DFT results

formula; symmetry; case; theory; result; expt.
Cd1 Tm1; Pm-3m, no. 221; -; PW91; maximum atom-resolved spin moment 1.272 μB; -
half-Heusler VNiSb; -; -; DFT (r2SCAN); maximum atom-resolved spin moment 2.022 μB; -
Fe4CoB2As; I4/mcm; -; DFT-PBE; maximum atom-resolved spin moment 1.660 μB; -
HfZr2VS8; P3m1; -; TPSS; maximum atom-resolved spin moment 1.282 μB; -
Fe1 Mn2 O7 S1; Cm, no. 8; -; DFT (r2SCAN); maximum atom-resolved spin moment 4.270 μB; -
Cl1 O1 Sm1; P4/nmm, no. 129; -; hybrid DFT (HSE06); maximum atom-resolved spin moment 4.887 μB; -
Cd1 O8 Sc1 V3; Cmc21, no. 36; -; PBE+U; maximum atom-resolved spin moment 1.860 μB; -
Br1 O1 V1; -; freestanding sheet, biaxial in-plane strain ε = +0.75%; DFT (r2SCAN); maximum atom-resolved spin moment 1.885 μB; -
Cs2MnP2O7; Cc; -; DFT (r2SCAN); maximum atom-resolved spin moment 4.550 μB; -
Cd1 Mn1 Te2; P3m1, no. 156; lattice fixed to that of CdZnTe2; HSE03; maximum atom-resolved spin moment 4.501 μB; -
As1 Bi1 Ca1 Mn1; I4/mmm, no. 139; +4.5% (001) biaxial strain; DFT-PBE; "maximum atom-resolved spin moment 3.629 μB; strain energy per atom 31.73 meV per atom; average in-plane normal stress (+ tensile, − compressive) 4.305 GPa"; -
beta-MnO2; -; under biaxial strain of -1.5% in the (001) plane, other dimensions fixed; LDA+U; maximum atom-resolved spin moment 2.442 μB; unstrained MnO2 (P42/mnm): ordered moment = 2.34 μB (for Mn)
Se3 Te1 V2; -; freestanding sheet, biaxial in-plane strain ε = -2.4%; DFT-PBEsol; "maximum atom-resolved spin moment 0.840 μB; strain energy per atom 13.14 meV per atom; average in-plane stress (tensile positive) -2.714 N/m"; -
Ag1 Mn1 O4 Rb3; C2/c, no. 15; -; PBE+U; maximum atom-resolved spin moment 3.780 μB; -
F7 K1 Mn2 Na1; Imma, no. 74; -; PBE+U; maximum atom-resolved spin moment 4.580 μB; -
Hf1 Nb1 O8 Ti2; Cmm2, no. 35; at p = 5 GPa; DFT (r2SCAN); maximum atom-resolved spin moment 0.388 μB; -